Computed values

## Li3Tl (space group Fm-3m, cubic), external pressure of 3 GPa
PBEsol results
remark: without LO-TO splitting
top optical phonon: 387 cm-1

## LiPtIn2 (space group Fm-3m, cubic)
PET-OMAD-S (machine-learned potential) results
remark: without LO-TO splitting
top optical phonon: 302 cm-1

## BaSiP2O8 (space group C2/m, monoclinic)
r2SCAN results
remark: without LO-TO splitting
top optical phonon: 1215 cm-1

## BaCaSe2 (space group P63/mmc), on the lattice of BaCaS2
MACE-MPA-0+D3(BJ) (machine-learned potential) results
remark: without LO-TO splitting
top optical phonon: 251 cm-1

## L12 VIr3, external pressure of 9 GPa
PBEsol results
remark: without LO-TO splitting
top optical phonon: 197 cm-1

## TaPt (space group Cmcm, orthorhombic)
PET-OMat-S (machine-learned potential) results
remark: without LO-TO splitting
top optical phonon: 176 cm-1

## CaRhNiPb2 (space group I-4m2)
SevenNet-l3i5 (machine-learned potential) results
remark: doubtful: it relaxed to a cell whose proportions differ from the given one's by over 8%; without LO-TO splitting
top optical phonon: 179 cm-1

## SO3 (space group P21/c), +1.5% shear strain between [001] and [010]
SevenNet-l3i5+D3(BJ) (machine-learned potential) results
remark: without LO-TO splitting
top optical phonon: 1431 cm-1

## MoSi2 (space group P4/mmm), on the lattice of FeSi2
r2SCAN results
remark: without LO-TO splitting
top optical phonon: 701 cm-1
observed: unstrained MoSi2 (I4/mmm): highest zone-centre phonon 440 cm⁻¹ (Raman scattering)

## SrZnOTe (space group P63mc, hexagonal), under biaxial strain of -1.5% in the (10-10) plane
r2SCAN results
remark: without LO-TO splitting
top optical phonon: 592 cm-1

## Rh2CuTi3 (space group Cmmm, orthorhombic), fixed Rh2CuAl3 cell
r2SCAN results
remark: without LO-TO splitting
top optical phonon: 323 cm-1

## CaMnSn (space group P4/nmm, tetragonal)
PBEsol results
remark: not the ground state; without LO-TO splitting
top optical phonon: 208 cm-1

## MgTi4InN2 (space group P-6m2)
PBEsol results
remark: without LO-TO splitting
top optical phonon: 607 cm-1

## Cd4S3Te (space group Cm, monoclinic), uniaxial ε_[100] = -1.5%, ε⊥ = 0
r2SCAN results
remark: without LO-TO splitting
top optical phonon: 285 cm-1

## Cu2InGaSe2S2 (space group Fmm2, orthorhombic), uniaxial ε_[010] = -2.25%, ε⊥ = 0
r2SCAN results
remark: without LO-TO splitting
top optical phonon: 337 cm-1

## LaFeGe3 (space group I4mm), -2.25% biaxial strain in the (001) plane, other dimensions held
r2SCAN results
remark: without LO-TO splitting
top optical phonon: 319 cm-1